r2SCAN meta-GGA run on Rb2LiRhF6 (#225) (remark: doubtful) finished: hole conductivity effective mass (directional harmonic mean) = 5.920 m₀
DFT (PBEsol) run on LaTaN2O (Fmmm), +1.5% biaxial strain in the (100) plane finished: computed direct band gap = 0.806 eV; vs lab value: unstrained LaTaN2O (alloy, Imma): band gap 2.0 eV (optical measurement)
PBEsol+U run on RbNiO6I (#149) (remark: without LO-TO splitting) finished: highest phonon wavenumber at q = 0 (without LO–TO splitting) = 688 cm⁻¹
SevenNet-l3i5 (machine-learned potential) run on La2Y3LuO9 (P3m1) finished: formation energy = -3.46 eV per atom
OFR2 run on PdIn5 (P4/mmm), +1.5% uniaxial strain along [110], other dimensions held finished: computed Eg = 0.00 eV
PET-MAD-S 1.6 (machine-learned potential) run on Na2SiS3 (#12) (remark: without LO-TO splitting) finished: highest phonon wavenumber at q = 0 (without LO–TO splitting) = 585 cm⁻¹
LDA (VWN) run on AgCu3Au3In (#187) finished: D(E) averaged from about 0.2 eV below to about 0.2 eV above EF = 0.235 states/eV per atom
DFT (PBEsol) run on CuZnGaSe3 (#9) finished: energy relative to the Cm ordering with 71% unlike pairs = -1.243 meV per atom
r2SCAN meta-GGA run on BaSrIn2P2 (#164) finished: D_calc = 4.854 g/cc, ⟨dNN⟩ = 2.924 Å, length of lattice vector a = 4.292 Å, c = 11.08 Å, average of the 3 shortest interatomic distances from the In site = 2.724 Å
HSE06 hybrid DFT run on Au5Cd (#189) finished: computed Eg = 0.00 eV
SevenNet-0 (machine-learned potential) run on BiVCl6 (R-3), +1% uniaxial strain along [0001] finished: average volume per atom = 27.0 Å³/atom
DFT (PBEsol) run on ZnTe (#160) finished: bulk modulus B0 = 50 GPa; vs lab value: ZnTe (zincblende, F-43m): bulk modulus 51 GPa